Computed values

| Crystal | Symmetry | experimental value | Method | Remark | Formation energy [eV per atom] |
|---|---|---|---|---|---|
| ZnGa2Se4 | Fd-3m | - | GAM | - | -0.3 |
| Cd4S3Te | Cm, No. 8 | - | vdW-DF3-opt1 | doubtful: it includes the strain energy of another functional's geometry | -0.6 |
| In2Al3P4Sb | R3m | - | DFT-PBEsol | - | -0.3 |
| intermetallic Co2Al5 | P6_3/mmc, No. 194 | formation enthalpy -70 kcal/mol (298 K) | AM05 | doubtful: it includes the strain energy of another functional's geometry | -0.5 |
| LiNbO3-type ZnSnO3 | R3c | - | RPA@r2SCAN | doubtful: it includes the strain energy of another functional's geometry | -1.8 |
| KLi2Au3P2 | R-3m | - | SevenNet-0+D3(BJ) (machine-learned potential) | - | -0.4 |
| cadmium mercury zinc selenide (CdHgZn3Se5) | Imm2, No. 44 | - | DFT (LDA) | doubtful: it includes the strain energy of another functional's geometry | -0.5 |
| Pb4MgSe3S2 | P1, No. 1 | - | DFT-PBEsol | - | -0.7 |
| Al8P5Bi3 | Pm, No. 6 | - | MACE-MPA-0 (machine-learned potential) | - | -0.3 |
| Zn2SiO4-II | - | Zn2SiO4 (R-3): formation enthalpy -1636.7 kJ/mol (298 K) | WC | doubtful: it includes the strain energy of another functional's geometry | -2.1 |
| strontium manganese fluoride (SrMn2F6) | P-31m, No. 162 | - | DFT-r2SCAN | - | -3.3 |
| Mg6Pt5Ag | P2/m | - | vdW-DF3-opt2 | doubtful: it includes the strain energy of another functional's geometry | -0.8 |
| nickel indium bismuth antimonide (Ni4In6BiSb) | Amm2, No. 38 | - | DFT-PBEsol | - | -0.1 |
| HfZr2TiN4 | P3m1 | - | MS1 | doubtful: it includes the strain energy of another functional's geometry | -1.7 |
| intermetallic Ru4Rh5 | I4/mmm, No. 139 | - | DFT-r2SCAN | - | 0.0 |
| intermetallic NiCu8Ga6 | R-3, No. 148 | - | PET-OMat-S (machine-learned potential) | - | -0.1 |
| molybdenum gallium boride (Mo3Ga2B2) | Immm, No. 71 | - | rev-vdW-DF2 | doubtful: it includes the strain energy of another functional's geometry | 0.1 |
| Pt6Pd2Cu | P-6m2 | - | DFT (LDA) | - | 0.0 |
| vanadium tungsten arsenide (VWAs8) | C2, No. 5 | - | DFT-HSE06 | doubtful: it includes the strain energy of another functional's geometry | -0.1 |
| Cu2GeS3 | Fdd2, No. 43 | Cu2GeS3 (Cc): formation enthalpy -213.7 kJ/mol (298 K, EMF with Cu4RbCl3I2 solid electrolyte) | SCAN+rVV10 | doubtful: it includes the strain energy of another functional's geometry | -0.4 |
| Rb2SrZn2SeS3 | Cm, No. 8 | - | DFT-PBEsol | - | -1.2 |
| cobalt silicide (CoSi) | P2_1/c, No. 14 | CoSi (P213): formation enthalpy -100.42 kJ/mol, or -0.52039 eV/atom | DFT (LDA) | doubtful: it includes the strain energy of another functional's geometry | -0.7 |
| intermetallic TaNiCu | P-6m2, No. 187 | - | DFT-HSE06 | doubtful: it includes the strain energy of another functional's geometry | 0.0 |
| strontium palladium arsenide (SrPdAs) | P6_3/mmc, No. 194 | - | DFT-PBEsol | - | -1.0 |